Simulation summary

- Co5Ni2 in C2/m: EAM (force field) volume per atom 11.1 Å3/atom
- Mo₂RuNiSi₂ in P-4m2, No. 115: MACE-MPA-0 (machine-learned potential) volume per atom 15.5 Å3/atom
- Hf₃Co₆B₃Si₂Ge in Fmm2, No. 42, -2.25% biaxial strain in the (001) plane: PET-MAD-S 1.6 (machine-learned potential) volume per atom 11.4 Å3/atom
- MnNi6Cd in P-6m2: PET-OMat-S (machine-learned potential) volume per atom 12.2 Å3/atom
- Ta₅Mn₄Fe in P4/mmm, No. 123, at 16 GPa: DFT-PBEsol volume per atom 13.1 Å3/atom
- ordered CuBa₀.₅Sr₀.₂₅Ca₀.₂₅Bi in C2/m, No. 12: DFT-HSE06 volume per atom 28.7 Å3/atom
- Mg2Fe3Ga in R-3m: MS-PBEl volume per atom 14.9 Å3/atom
- Sn4SSe2Te in R3m: DFT-r2SCAN volume per atom 28.3 Å3/atom
- Ca₃ZnO in Pm-3m, No. 221, +1% biaxial strain in the (110) plane: HISS volume per atom 22.9 Å3/atom
- Ba₂CoPtN in P4/mmm, No. 123, at 4 GPa: HISS volume per atom 22.1 Å3/atom
- WIr₄Ag₃ in I4/mmm, No. 139: DFT-PBEsol volume per atom 15.1 Å3/atom
- GaSnO₃ in P-31m, No. 162: DFT-PBEsol volume per atom 14.8 Å3/atom
- La₄In₃ in R-3, No. 148: HISS volume per atom 31.9 Å3/atom
- MgLa₂ZrO₆ in R-3, No. 148, +0.5% biaxial strain in the (0001) plane: DFT-PBEsol volume per atom 13.1 Å3/atom
- UPSe in P4/nmm, No. 129: DFT-HSE06 volume per atom 21.3 Å3/atom; vs measured: volume 21.30 Å³/atom (diffraction)
- RuZr₅N₅ in C2/m, No. 12, -1.5% uniaxial strain along [100]: DFT-PBEsol volume per atom 12.5 Å3/atom
- Mg₂SiS₄ in P-3m1, No. 164: PET-OMat-S+D3(BJ) (machine-learned potential) volume per atom 19.4 Å3/atom
- MoCoNi2 in P4/mmm: EAM (force field) volume per atom 12.0 Å3/atom
- BeZn₃TeS₃ in R3m, No. 160: DFT-r2SCAN volume per atom 20.2 Å3/atom
- AlMo in C2/m: r2SCAN+SOC volume per atom 15.2 Å3/atom
- CsRbZnH₄ in Cmcm, No. 63: DFT-PBEsol volume per atom 16.7 Å3/atom
- AuGaSnSe₄ in I-4, No. 82: DFT-PBEsol volume per atom 25.6 Å3/atom
- Sc₃Ni₂Cu in P-3m1, No. 164, -1.6% biaxial strain in the (0001) plane: HISS volume per atom 15.9 Å3/atom
- LaY3Ag2 in P4/mmm, +3.6% uniaxial strain along [110]: DFT-r2SCAN volume per atom 28.2 Å3/atom